{"compound": "AgPd5InSb", "space_group": "I4mm, no. 107", "method": "r2SCAN+SOC", "DOS within ~0.4 eV of EF [states/eV per atom]": 0.407}
{"compound": "FeCo3Ga2", "space_group": "P-3m1, no. 164", "method": "HSE06 hybrid DFT", "remark": "doubtful", "formation enthalpy [eV atom⁻¹]": -0.27}
{"compound": "Cu2HfSe2Te", "space_group": "C2/m, no. 12", "method": "optB88-vdW", "electron band mass [mₑ]": 0.88}
{"compound": "Co2In3", "space_group": "P-3m1, no. 164", "method": "PBEsol+DMFT", "largest paramagnetic-state d-shell local moment at long times [μB]": 0.402, "largest unscreened (instantaneous) d-shell local moment [μB]": 1.432}
{"compound": "TaCo2Al", "space_group": "Fm-3m", "system": "Pd substituting for Al, 1 in 8", "method": "BEEF-vdW", "DOS within ~0.4 eV of EF [states/eV per atom]": 0.504, "spin polarization ratio near the Fermi energy [%]": 30.82, "net μ_spin per cell [μB]": 12.99, "maximum atom-resolved spin moment [μB]": 0.922}
{"compound": "CaIrP", "space_group": "I4_1md, no. 109", "system": "(100) slab, 8.3 Å film", "method": "HSE06 hybrid DFT", "WF [eV]": 3.29}
{"compound": "wolframite-type MgMoO4", "space_group": "P2/c", "system": "(010) surface, 5.7 Å film", "method": "r2SCAN meta-GGA", "surface energy σ [J/m²]": 0.56}
{"compound": "YAsTe", "space_group": "P4/nmm", "system": "neutral As vacancy, 48-atom cell", "method": "r2SCAN meta-GGA", "DOS within ~0.4 eV of EF [states/eV per atom]": 0.330}
{"compound": "Zr3CAs", "space_group": "Cmcm, no. 63", "system": "Si-on-As substitution, 1 in 6", "method": "optPBE-vdW", "remark": "doubtful: it includes the strain energy of another functional's geometry", "ΔE_sub [eV]": 0.87}
{"compound": "Hf3RhCo2", "space_group": "Cmmm, no. 65", "system": "(100) slab, 9.0 Å film", "method": "MACE-MPA-0 (machine-learned potential)", "surface energy σ [J/m²]": 1.52}
{"compound": "CsRb2Ag3Sb2", "space_group": "R-3m", "method": "DFT (PBEsol)", "electron band mass [mₑ]": 0.29}
{"compound": "NaLiMn2Cl6", "space_group": "R3", "method": "DD-RSH-CAM", "calculated band gap [eV]": 7.49}
{"compound": "W2MoN3", "space_group": "P-6m2, no. 187", "system": "(11-20) slab, 5.7 Å film", "method": "DFT (PBEsol)", "WF [eV]": 4.51}
{"compound": "Hf2TiMo3N6", "space_group": "P1, no. 1", "system": "neutral Hf-site vacancy (site 2 of 2), 36-atom cell", "method": "r2SCAN meta-GGA", "average outward breathing displacement of the defect's nearest neighbours [Å]": 0.090, "displacement d_max of the most displaced host atom [Å]": 0.226}
{"compound": "LaRh2NiGa4", "space_group": "R-3m", "method": "r2SCAN meta-GGA", "calculated band gap [eV]": 0.00}
{"compound": "SnHgS2", "space_group": "P-3m1, no. 164", "method": "DFT (PBEsol)", "cell volume per atom [Å³/atom]": 25.1}
{"compound": "K2HF", "space_group": "R-3m, no. 166", "method": "r2SCAN+D4", "cell volume per atom [Å³/atom]": 20.2}
{"compound": "AlNbO4", "space_group": "P2_12_12, no. 18", "system": "(010) slab, 9.9 Å film", "method": "HSEsol", "calculated band gap [eV]": 3.90}
{"compound": "LiCrBr4", "system": "neutral Cr vacancy in a sheet, 36-atom cell", "method": "r2SCAN meta-GGA", "vertical height h between the lowest and highest atoms [Å]": 3.017, "average outward breathing displacement of the defect's nearest neighbours [Å]": 0.097, "displacement d_max of the most displaced host atom [Å]": 0.200}
{"compound": "Sn2SiGe2", "space_group": "Cm, no. 8", "system": "P-on-Ge substitution (next to 1 Ge, 1 Si and 2 Sn), 12.5% P", "method": "r2SCAN meta-GGA", "DOS within ~0.4 eV of EF [states/eV per atom]": 0.234}
{"compound": "Cd2ZnSe2Te", "space_group": "Cm, no. 8", "method": "DFT (PBEsol)", "cell volume per atom [Å³/atom]": 28.2}
{"compound": "Gd3Pd3Cd2Sn", "space_group": "Amm2, no. 38", "method": "DFT (PBEsol)", "formation enthalpy [eV atom⁻¹]": -0.78}
{"compound": "BaOsO3", "space_group": "Pm-3m, no. 221", "lab value": "a = 4.026 Å (polycrystal)", "method": "r2SCAN meta-GGA", "lattice parameter a [Å]": 4.028}
{"compound": "VCo3", "system": "(0001) film, about 14 Å thick", "method": "optB88-vdW", "remark": "doubtful", "total magnetic moment per atom [Bohr magnetons per atom]": 0.29}